DFT results

rock-salt KBr (space group Fm-3m) / LDA (remark: without LO-TO splitting) / top zone-centre optical mode 130 1/cm [experiment: KBr (Fm-3m): highest zone-centre phonon 115 cm⁻¹ (film, far-infrared transmission)]
RuPtAgAl (space group F-43m, cubic) / PBEsol / lowest Γ-point phonon frequency excluding acoustic modes (imaginary reported as negative) 137.3 1/cm / λe-ph 0.423 / average distance an electron travels between collisions at 300 K 3.968 nm
MgCdZnS3 (space group P3m1, trigonal) / r2SCAN+D3(BJ) (remark: doubtful: it includes the strain energy of another functional's geometry) / formation enthalpy -1.18 eV/atom
WRuRhAl (space group P4mm, tetragonal) / PBEsol (remark: without LO-TO splitting) / top zone-centre optical mode 335 1/cm
Ca3NSb (space group Pm-3m), -3% biaxial strain in the (111) plane, other dimensions held / PBEsol / mean nearest-neighbour distance 2.546 Å / shortest Ca–neighbor distance in the first coordination shell 2.358 Å / longest Ca–X distance (X = first-shell neighbor) 2.358 Å
Lu (space group P6_3/mmc, hexagonal), +3% biaxial strain in the (0001) plane / revPBE / mean density of states in a window of roughly ±0.2 eV centred on EF 1.613 states/eV per atom / mean magnitude of the group velocity on the Fermi surface 3.168 10⁵ m/s
Cs2GeCl6 (space group Fm-3m, cubic) / r2SCAN+rVV10 / volume 29.0 Å³/atom [experiment: volume 29.56 Å³/atom (diffraction)]
AgAl6 (space group R-3) / EAM (force field) / second-order elastic constant C44 24.44 GPa / νH 0.366 / longitudinal sound velocity vl (polycrystalline) 5.681 km/s / aggregate shear-wave velocity VS 2.610 km/s / Debye characteristic temperature from elastic data 342.8 K
perovskite KZnF3 (space group Pm-3m) / PET-OMAD-S (machine-learned potential) / longitudinal sound velocity vl (polycrystalline) 5.577 km/s / aggregate shear-wave velocity VS 3.002 km/s / Debye characteristic temperature from elastic data 420.9 K [experiment: longitudinal speed of sound 5.733 km/s (perovskite, 295 K, Hill average of measured single-crystal constants, ultrasonic pulse), transverse speed of sound 3.121 km/s (cubic perovskite, 295 K, isotropic Hill average of measured single-crystal elastic constants, ultrasonic pulse), Debye temperature 437.3 K (perovskite, 295 K, from elastic constants, Hill average of measured single-crystal constants, ultrasonic pulse)]
rock-salt ZrN (space group Fm-3m) / WC (remark: without LO-TO splitting) / top zone-centre optical mode 497 1/cm
RuCoNiAl3 (space group P4mm, tetragonal) / r2SCAN / bulk modulus B 194 GPa
Al2AsP (space group R-3m) / r2SCAN / direction-averaged ρλ 16.41 10⁻¹⁶ Ω m² / resistivity–mean free path product in the basal plane 15.19 10⁻¹⁶ Ω m² / ρλ product along [001] 19.56 10⁻¹⁶ Ω m² / νH 0.262 / longitudinal sound velocity vl (polycrystalline) 6.703 km/s / aggregate shear-wave velocity VS 3.807 km/s